Q: What does r2SCAN+D4 give for Be substituting for In (Be_In) (3-fold site) in In3Se4 [R-3m] (substituted fraction x = 1/12) (remark: doubtful)?
A: The ΔE_sub is -0.14 eV.

Q: What does GGA-PBEsol give for AlNiLaMg [Cmc21]?
A: The bulk modulus B is 71 GPa.

Task: estimate the GGA-PBEsol result for a (10-10) thin film of Sn2Al3RhSc3 (thickness ≈ 12 Å, indices referred to the ordered cell, Zr substituted for the outermost Sc) (remark: doubtful).
Answer: electronic DOS in a window of about ±0.2 eV centered on the Fermi energy 0.339 states/eV per atom

Task: estimate the GGA-PBEsol result for Fe substituting for vanadium (Fe_V) in GaV2C [P63/mmc] (6.25% Fe substitution) (remark: doubtful).
Answer: total spin magnetic moment of the cell 1.175 Bohr magnetons

Q: What does GGA-PBEsol give for B substituting for C (B_C) in CoGdC [P42/mmc] (substituted fraction x = 1/8) (remark: doubtful)?
A: The electronic DOS in a window of about ±0.4 eV centered on the Fermi energy is 0.726 states/eV per atom, the spin polarization ratio near the Fermi energy is 26.83 %, the total spin magnetic moment of the cell is 52.99 Bohr magnetons and the maximum local spin moment is 6.920 Bohr magnetons.

Task: estimate the PET-OMat-S (machine-learned potential) result for Ru substituting for Pb (Ru_Pb) in tetragonal lead titanate [P4mm] (substituted fraction x = 1/8) (remark: doubtful: it relaxed to a cell whose proportions differ from the given one's by over 8%).
Answer: ΔE_sub 3.16 eV

Q: What does HSE12 give for the (100) surface of PbCd4Te5 [Imm2] (9.2 Å film)?
A: The calculated lowest direct bandgap is 2.154 eV.

Task: estimate the GGA-PBEsol result for the (001) facet of NiWSi [Pnma] (film 10.4 angstroms in thickness).
Answer: calculated electronic band gap 0.00 eV

Task: estimate the r2SCAN+D3(BJ)-ATM result for Zn4AgCa2Ge3 [P-4m2].
Answer: electronic DOS in a window of about ±0.4 eV centered on the Fermi energy 0.242 states/eV per atom

Task: estimate the GGA-PBEsol result for a neutral Sn vacancy (site 1 of 5) in Sn5Ge11 [P1] (48-atom cell).
Answer: average outward relaxation of the first-neighbor shell around the defect -0.603 Å and maximum atomic displacement in the host lattice 0.625 Å

Task: estimate the HSE06 result for the (100) facet of PdLa2O2 [I4/mmm] (film 3.9 angstroms in thickness).
Answer: calculated electronic band gap 1.65 eV

Q: What does r²SCAN give for Mo substituting for Sn in Cu2ZnSnSe4 [I-42m] (1 in 5)?
A: The total spin magnetic moment of the cell is 2 Bohr magnetons and the maximum local spin moment is 1.484 Bohr magnetons.

Q: What does HSE06 give for a 2D sheet of MnRhSe4 [P2/m] (2-layer-thick film)?
A: The calculated electronic band gap is 0.00 eV.

Task: estimate the r2SCAN+SOC result for the (111) facet of ceria (CeO2) [Fm-3m] (film 6.2 angstroms in thickness).
Answer: valence band maximum below the vacuum level 6.47 eV
Measurements on CeO2 (Fm-3m) find an ionisation energy of 7.55 eV (film, (111) face, photoelectron spectroscopy).

Q: What does HSE03 give for a neutral vacant W site (Va_W) in MoW2ZrS8 [Cm] (cell size N_atoms = 24) (remark: doubtful: the average over energy may be far from the value at the Fermi level itself, and can even change the other way)?
A: The electronic DOS in a window of about ±0.4 eV centered on the Fermi energy is 0.285 states/eV per atom.

Q: What does HSE06 give for a neutral Si interstitial in Ge5Si4C [Cm] (30-atom cell)?
A: The electronic DOS in a window of about ±0.4 eV centered on the Fermi energy is 0.076 states/eV per atom.